Calculated properties

Nb3 Ru1 (space group #71) by r2SCAN+SOC (remark: doubtful: it includes the strain energy of another functional's geometry) -> formation energy -0.23 eV/atom
Ba2 Bi3 O8 Sb1 (space group #8) by r2SCAN+D3(BJ) -> formation energy -1.94 eV/atom
Se6 Ti1 Zr2 (space group #12) by rev-vdW-DF2 -> formation energy -1.28 eV/atom
ordered Nb<sub>3</sub>Se<sub>0.25</sub>S<sub>0.75</sub> (space group #202) by DFT (LDA) (remark: doubtful: it includes the strain energy of another functional's geometry) -> formation energy -0.30 eV/atom
Pt3 S4 Se4 Sn1 (space group #164) by PET-OMat-S+D3(BJ) (machine-learned potential) (remark: doubtful: it relaxed to a cell whose proportions differ from the given one's by over 8%) -> formation energy -0.41 eV/atom
MgAg3ZnGa (space group P21/m) by rMS-RPBEl (remark: doubtful: it includes the strain energy of another functional's geometry) -> formation energy -0.11 eV/atom
Ga1 In1 Se1 Ti6 (space group #216) by DFT-PBEsol -> formation energy -0.35 eV/atom
Au2 In1 Zr2 (space group #136) by r2SCAN+rVV10 -> formation energy -0.62 eV/atom
Al3 Pt1 Si2 Y3 (space group #189) by PET-OMAD-S (machine-learned potential) -> formation energy -0.93 eV/atom
Al3 Se4 Te2 Tl3 (space group #8) by rVV10 -> formation energy -0.34 eV/atom
Ba3 Co1 Cu2 La6 (space group #162) by DFT-PBEsol -> formation energy 0.07 eV/atom
Si4 Ta3 Ti1 Zr1 (space group #4) by MACE-MPA-0 (machine-learned potential) -> formation energy -0.72 eV/atom
Al1 Zn1 (space group #123) by DFT-r2SCAN -> formation energy 0.04 eV/atom
Ag1 S4 Sc1 Zr1 (space group #74) by DFT-r2SCAN -> formation energy -1.63 eV/atom
Co2 Ir1 Ni3 Rh2 (space group #69) by MACE-MPA-0 (machine-learned potential) -> formation energy 0.05 eV/atom
TiMo3 (space group Immm) by PET-OMAD-S (machine-learned potential) -> formation energy -0.15 eV/atom
PbSn5SeS5 (space group P1) by DFT (LDA) (remark: doubtful: it includes the strain energy of another functional's geometry) -> formation energy -0.52 eV/atom
Li1 Na1 O6 Ru2 (space group #5) by TPSS (remark: doubtful: it includes the strain energy of another functional's geometry) -> formation energy -1.18 eV/atom
Ta3W2Mo (space group Cmmm) by r2SCAN+SOC -> formation energy -0.13 eV/atom
Ti2NbGe6 (space group C222) by PET-OMAD-S (machine-learned potential) -> formation energy -0.50 eV/atom
Pd3Al (space group I4/mcm) by DFT-HSE06 (remark: doubtful: it includes the strain energy of another functional's geometry) -> formation energy -0.80 eV/atom
Hg2ZnTe3 (space group I-4m2) by DFT-HSE06 -> formation energy -0.38 eV/atom
Hf2 Mo1 O10 W1 (space group #6) by SCAN -> formation energy -2.78 eV/atom
MgHfO3 (space group R-3) by TM -> formation energy -3.27 eV/atom
C1 Mo1 Ti1 (space group #109) by DFT (LDA) (remark: doubtful: it includes the strain energy of another functional's geometry) -> formation energy -0.43 eV/atom
lithium monophosphide (space group #14) by DFT (LDA) (remark: doubtful: it includes the strain energy of another functional's geometry) -> formation energy -0.57 eV/atom
Ca1 Ge2 Rh2 (space group #129) by DFT (LDA) (remark: doubtful: it includes the strain energy of another functional's geometry) -> formation energy -0.77 eV/atom
Ba5 S3 Se1 Te1 (space group #8) by DFT (LDA) (remark: doubtful: it includes the strain energy of another functional's geometry) -> formation energy -2.22 eV/atom
elpasolite cesium sodium lanthanum chloride by DFT-PBEsol -> formation energy -2.19 eV/atom [measured: formation enthalpy = -2391 kJ/mol, or -2.478 eV/atom (ideal cryolite (elpasolite), cubic, single crystal, 298 K, solution calorimetry with thermochemical cycle)]
Cu2 Ni1 Sc3 (space group #65) by mBEEF (remark: doubtful: it includes the strain energy of another functional's geometry) -> formation energy -0.39 eV/atom
Al5 Co4 Ni1 (space group #123) by DFT-PBEsol -> formation energy -0.62 eV/atom
Cd1 Mg1 Te3 Zn1 (space group #44) by PET-OMAD-S+D3(BJ) (machine-learned potential) -> formation energy -0.43 eV/atom